LDA predicts that the (110) facet of B1 lithium chloride (12.6 Å film) has a γ_surf of 0.47 J/m2.
LDA+U predicts that zircon-type bismuth vanadium tetraoxide has a V/N of 14.2 Å3/atom. Experimentally, it has a volume of 14.63 Å³/atom (diffraction).
GGA-PBEsol gives Mg5S3Se2 [Cm] a cell parameter a of 13.53 Å, a b-axis lattice constant of 4.077 Å, a lattice parameter c of 9.982 Å, a crystal density of 2.607 g cm⁻³, a mean distance to the closest neighbouring atom of 2.471 Å and a β (conventional cell) of 119.7 °.
rigid-ion Morse (force field) predicts that Ge2SnSiO8 [Pm] has a highest Gamma-point phonon wavenumber of the calculated cell of 956.9 1/cm and a mixing energy relative to GeSiO4 and GeSnO4 in the Pmn21 structure of 21.50 meV/atom.